DFT results

We ran r²SCAN on HfTa₂Ge₆ (space group C222) (-3% biaxial strain in the (100) plane) and found that its lattice constant a is 5.084 Å, its lattice constant b is 8.381 Å, its lattice constant c is 6.627 Å, its density is 11.48 g/cm³, its mean distance to the nearest neighbour is 2.611 Å and its shortest distance from Hf to its first shell of neighbours is 2.669 Å.
When FeMnPtNi (space group Pmmm) (+1% biaxial strain in the (001) plane) is calculated with GGA-PBEsol, the lattice constant a is 3.675 Å, the lattice constant b is 3.698 Å, the lattice constant c is 3.641 Å, the density is 12.23 g/cm³, the mean distance to the nearest neighbour is 2.587 Å and the shortest distance from Ni to its first shell of neighbours is 2.587 Å.
We ran GGA-PBEsol on ScCu2InO4 (space group P-3m1) (-1% biaxial strain in the (0001) plane) and found that its lattice constant a is 3.220 Å, its lattice constant c is 11.48 Å, its density is 5.652 g/cm³, its mean distance to the nearest neighbour is 1.894 Å, its shortest distance from Sc to its first shell of neighbours is 2.112 Å and its longest distance from Sc to its first shell of neighbours is 2.112 Å.
When WSnS₂Se₂ (space group P3m1) is calculated with rev-vdW-DF2, the lattice constant a is 3.425 Å, the lattice constant c is 12.71 Å, the density is 6.749 g/cm³ and the mean distance to the nearest neighbour is 2.567 Å.
We ran GGA-PBE on Ag5PS4Cl2 (space group Amm2) (+1.6% biaxial strain in the (010) plane) and found that its lattice constant a is 7.566 Å, its lattice constant b is 11.08 Å, its lattice constant c is 6.454 Å, its density is 4.723 g/cm³, its mean distance to the nearest neighbour is 2.354 Å and its shortest distance from Cl to its first shell of neighbours is 2.617 Å. Measurements on Ag5PS4Cl2 (Amm2) find a = 7.44, b = 11.17, c = 6.3 Å (single crystal, 296 K, single-crystal X-ray diffraction, on the paper's own axes).
When TiTaGe₂ (space group Pmm2) is calculated with GGA-PBEsol, the lattice constant a is 2.958 Å, the lattice constant b is 4.210 Å, the lattice constant c is 5.159 Å, the density is 9.668 g/cm³ and the mean distance to the nearest neighbour is 2.704 Å.
When Ba₃HfTi₂O₉ (space group P4mm) (-2.4% biaxial strain in the (001) plane) is calculated with GGA-PBE, the lattice constant a is 3.998 Å, the lattice constant c is 12.94 Å, the density is 6.669 g/cm³, the mean distance to the nearest neighbour is 2.119 Å, the shortest distance from O to its first shell of neighbours is 1.817 Å and the longest distance from O to its first shell of neighbours is 2.363 Å.
We ran GGA-PBEsol on Cd₃S₂Te (space group C2/m) and found that its lattice constant a is 17.41 Å, its lattice constant b is 3.914 Å, its lattice constant c is 8.049 Å, its density is 6.570 g/cm³, its mean distance to the nearest neighbour is 2.691 Å and its β of the conventional cell is 102.7 °.
When Pd₂GeBi (space group Cm) (-0.5% uniaxial strain along [100]) is calculated with GGA-PBE, the lattice constant a is 7.018 Å, the lattice constant b is 8.529 Å, the lattice constant c is 5.434 Å, the density is 10.58 g/cm³, the mean distance to the nearest neighbour is 2.714 Å and the shortest distance from Ge to its first shell of neighbours is 2.633 Å.
We ran r²SCAN on Pb₂ZrTaO₆ (space group P4/mmm) (at 4 GPa) and found that its lattice constant a is 5.781 Å, its lattice constant c is 4.081 Å, its density is 9.531 g/cm³, its mean distance to the nearest neighbour is 2.183 Å, its shortest distance from Ta to its first shell of neighbours is 1.987 Å and its longest distance from Ta to its first shell of neighbours is 2.040 Å.
When ordered In₀.₂₅Ga₀.₂₅Al₀.₅P (space group R3m) is calculated with GGA-PBEsol, the lattice constant a is 3.931 Å, the lattice constant c is 38.64 Å, the density is 3.491 g/cm³, the mean distance to the nearest neighbour is 2.380 Å, the shortest distance from Al to its first shell of neighbours is 2.350 Å and the longest distance from Al to its first shell of neighbours is 2.392 Å.
When PdPt₃Si₄ (space group Amm2) (-1% uniaxial strain along [010]) is calculated with GGA-PBEsol, the lattice constant a is 3.431 Å, the lattice constant b is 6.692 Å, the lattice constant c is 9.914 Å, the density is 11.73 g/cm³, the mean distance to the nearest neighbour is 2.433 Å and the shortest distance from Pd to its first shell of neighbours is 2.441 Å.
We ran GGA-PBE on half-Heusler MgNiBi (at 3 GPa) and found that its lattice constant a is 6.189 Å, its density is 8.179 g/cm³, its mean distance to the nearest neighbour is 2.680 Å, its shortest distance from Bi to its first shell of neighbours is 2.680 Å, its longest distance from Bi to its first shell of neighbours is 2.680 Å and its change in volume is -4.099 %. In experiments on MgNiBi (cubic fluorite-like, F-43m) at ambient pressure, a = 6.166 Å.
We ran GGA-PBEsol on ordered CsCl₀.₅Br₀.₅ (space group P4/mmm) (+1.5% biaxial strain in the (001) plane) and found that its lattice constant a is 5.966 Å, its lattice constant c is 4.130 Å, its density is 4.306 g/cm³, its mean distance to the nearest neighbour is 3.628 Å, its shortest distance from Cl to its first shell of neighbours is 3.628 Å and its longest distance from Cl to its first shell of neighbours is 3.628 Å.
When ordered ZnS₀.₂Se₀.₆Te₀.₂ (space group Imm2) (+0.8% biaxial strain in the (001) plane) is calculated with GGA-PBE, the lattice constant a is 4.117 Å, the lattice constant b is 4.118 Å, the lattice constant c is 28.46 Å, the density is 4.979 g/cm³, the mean distance to the nearest neighbour is 2.483 Å and the shortest distance from Se to its first shell of neighbours is 2.491 Å.
When K2ReCl3Br3 (space group R3m) is calculated with GGA-PBE, the lattice constant a is 7.377 Å, the lattice constant c is 17.87 Å, the density is 3.611 g/cm³ and the mean distance to the nearest neighbour is 2.705 Å.
We ran GGA-PBEsol on Ca₂Sc₂CAs₂ (space group P6̄m2) (+3.6% uniaxial strain along [0001]) and found that its lattice constant a is 3.927 Å, its lattice constant c is 12.09 Å, its density is 3.414 g/cm³, its mean distance to the nearest neighbour is 2.593 Å, its shortest distance from C to its first shell of neighbours is 2.267 Å and its longest distance from C to its first shell of neighbours is 2.622 Å.
We ran GGA-PBEsol on ordered Cd₀.₇₅Hg₀.₂₅Te (space group Cm) (+2% biaxial strain in the (100) plane) and found that its lattice constant a is 15.00 Å, its lattice constant b is 4.692 Å, its lattice constant c is 8.116 Å, its density is 6.197 g/cm³, its mean distance to the nearest neighbour is 2.820 Å and its shortest distance from Te to its first shell of neighbours is 2.817 Å.
When AuInO₂ (space group R3̄m) (-3% uniaxial strain along [11-20]) is calculated with r²SCAN, the lattice constant a is 3.324 Å, the lattice constant c is 18.70 Å, the density is 9.769 g/cm³, the mean distance to the nearest neighbour is 2.083 Å, the shortest distance from In to its first shell of neighbours is 2.167 Å and the longest distance from In to its first shell of neighbours is 2.197 Å.
We ran GGA-PBEsol on a sheet of MoTe2 and found that its lattice constant a is 3.359 Å, its lattice constant b is 6.318 Å, its mean distance to the nearest neighbour is 2.710 Å, its height between the outermost atoms is 4.101 Å, its shortest distance from Te to its first shell of neighbours is 2.673 Å and its longest distance from Te to its first shell of neighbours is 2.800 Å.
We ran r²SCAN+rVV10 on GeSb₂S₄ (space group R3̄m) (-1% biaxial strain in the (0001) plane) and found that its lattice constant a is 3.417 Å, its lattice constant c is 46.42 Å, its density is 4.717 g/cm³, its mean distance to the nearest neighbour is 2.512 Å, its shortest distance from Ge to its first shell of neighbours is 2.409 Å and its longest distance from Ge to its first shell of neighbours is 2.409 Å.
We ran GGA-PBE on Hf₃MoN₂ (space group Amm2) and found that its lattice constant a is 3.222 Å, its lattice constant b is 7.529 Å, its lattice constant c is 7.243 Å, its density is 12.46 g/cm³, its mean distance to the nearest neighbour is 2.151 Å and its shortest distance from Hf to its first shell of neighbours is 2.168 Å.
When ordered RuGe₀.₇₅Sn₀.₂₅ (space group R3) (+2.4% biaxial strain in the (0001) plane) is calculated with GGA-PBEsol, the lattice constant a is 7.040 Å, the lattice constant c is 8.535 Å, the density is 10.07 g/cm³, the mean distance to the nearest neighbour is 2.498 Å, the shortest distance from Ge to its first shell of neighbours is 2.480 Å and the longest distance from Ge to its first shell of neighbours is 3.109 Å.
When bcc Ti is calculated with GGA-PBEsol, the lattice constant a is 3.213 Å, the density is 4.794 g/cm³ and the mean distance to the nearest neighbour is 2.782 Å. Experimentally, Ti (Im-3m) has a = 3.3 Å (β (bcc), high-temperature phase) and a density of 4.35 g/cm³ (β, high-temperature phase, first solid formed on freezing).